ordered FeSe0.25Te0.75 (space group P4mm), -1.5% uniaxial strain along [100]; PBE+D3(BJ); lattice constant c: 12.29 angstrom; crystal density: 7.286 g/cm^3; ⟨dNN⟩: 2.487 angstrom; smallest first-neighbour distance of iron: 2.384 angstrom; largest Fe–ligand distance in the first coordination shell: 2.574 angstrom; mean strain normal to the load axis: 0.608 %
Fe3Mn2 (space group Fmmm); optB88-vdW; magnetic moment per atom: 1.5 μ_B/atom
MoS2, ultrathin sheet, on the lattice of MoSe2; DFT (PBE); ionization potential (IP): 5.7 eV
NbLiNa2O4 (space group P-6m2); DFT (PBEsol) (remark: doubtful: it includes the strain energy of another functional's geometry); ΔHf: -1.9 eV/atom
ordered SrZr0.5Ti0.5O3 (space group Fm-3m); PET-OMat-S (machine-learned potential); V/N: 13 Å3/atom
GaKSe2 (space group I-42d), +2.4% biaxial strain in the (001) plane; DFT (PBEsol); V/N: 29 Å3/atom
WSiC2 (space group P63mc); PET-OMat-S (machine-learned potential) (remark: without LO-TO splitting); top zone-centre optical mode: 796 cm-1
MgB2CGe (space group Pmn21); PET-OMat-S (machine-learned potential); min. optical phonon freq. at Γ (imag. as negative): -68.53 cm-1
KAu3S2 (space group C2/m); DFT (PBE); crystal density: 6.800 g/cm^3; ⟨dNN⟩: 2.486 angstrom; unit cell dimension a: 19.41 angstrom; lattice constant b: 4.448 angstrom; lattice constant c: 8.643 angstrom; lattice parameter β (conventional cell): 114.7 °
ordered Hf0.2Zr0.8O2 (space group R-3m); DFT (PBE); V/N: 11 Å3/atom
MgSiO3 (space group Cm), at 2.5 GPa; r2SCAN meta-GGA; calculated bandgap energy: 2.5 eV; vs measured: MgSiO3 (enstatite, Pbca) at ambient pressure: band gap = 8.8 eV (300 K, normal-incidence specular reflectance)
ordered BaTi0.5Zr0.5O3 (space group P4/mmm), at 6 GPa; DFT (PBEsol); calculated direct band gap: 2.025 eV
Al2GaP2N (space group Imm2); vdW-DF (remark: without LO-TO splitting); top zone-centre optical mode: 503 cm-1
ordered HfSnSe0.5S3.5 (space group P1), +1.5% biaxial strain in the (001) plane; DFT (PBE) (remark: doubtful: the gap is so narrow that the bands may be inverted); electron band mass: 0.45 mₑ
InLi2Tm (space group Fm-3m), on the lattice of TmAu2In; PBE+U; magnetic moment per atom: 0.4 μ_B/atom
ordered SnGe0.5Si1.5N4 (space group Pm), -2% biaxial strain in the (010) plane; PET-OMat-S (machine-learned potential); strain energy per atom: 10.40 meV atom⁻¹; mean in-plane stress (negative in compression): -6.574 GPa
PtZrS4, ultrathin sheet, +1.6% uniaxial strain along a shortest lattice vector, other dimensions held; revPBE; electron affinity χ: 5.2 eV
WV (space group Cmmm), -2% biaxial strain in the (001) plane; DFT (PBEsol); largest W–ligand distance in the first coordination shell: 2.646 angstrom; strain component in the direction normal to (001): 2.256 %
RhRu5 (space group P-3m1), -2.4% biaxial strain in the (0001) plane; PBE+SOC; calculated bandgap energy: 0.0 eV
Si4C3Ge (space group P-43m); DFT-LDA; V/N: 12 Å3/atom
ilmenite-type SnCaO3, +1% uniaxial strain along [0001]; rigid-ion Morse (force field); strain energy per atom: 0.591 meV atom⁻¹; stress along the uniaxial loading direction (positive for tension): 1.399 GPa
Cu2O (space group Pn-3m), +1.5% uniaxial strain along [110]; DFT (PBE); V/N: 14 Å3/atom; vs measured: unstrained Cu2O (Pn-3m): volume = 12.96 Å³/atom (diffraction)
ordered YIn0.5Ga0.5O3 (space group P-6m2), +2% uniaxial strain along [1-100], other dimensions held; WC; electron band mass: 0.36 mₑ
SnC (space group P3m1), at 4.5 GPa; PBE0@PBE; calculated direct band gap: 2.207 eV
MnV3Zr2 (space group R-3m); MACE-MPA-0 (machine-learned potential); G_VRH: 40.72 GPa; Young's modulus E in the Hill approximation: 111.1 GPa; elastic stiffness coefficient c11: 194.7 GPa; elastic stiffness coefficient c12: 98.90 GPa; elastic stiffness coefficient c13: 113.6 GPa; elastic stiffness coefficient c33: 190.4 GPa
Ga3InN3As (space group Cm); DFT (PBEsol); mean distance d_avg of the 4 nearest atoms from the N site: 2.069 angstrom
PbSnSe2, ultrathin sheet; HSE06 hybrid DFT (remark: doubtful); electron affinity χ: 2.8 eV
ordered Zn0.5Cd0.5Cu2SiSe4 (space group Pm); PET-OMat-S+D3(BJ) (machine-learned potential); ΔHf: -0.3 eV/atom
VMnRbF6 (space group Imma); PBE+U; V/N: 17 Å3/atom
InScYN3 (space group P3m1), +3.6% shear strain between [11-20] and [0001]; HSEsol; calculated direct band gap: 3.104 eV
wurtzite InN (space group P63mc); DFT-LDA; V/N: 15 Å3/atom; vs measured: volume = 15.39 Å³/atom (diffraction)
NbNi5O8 (space group C2/m); PBE+U; maximum site-projected spin moment: 1.810 Bohr magnetons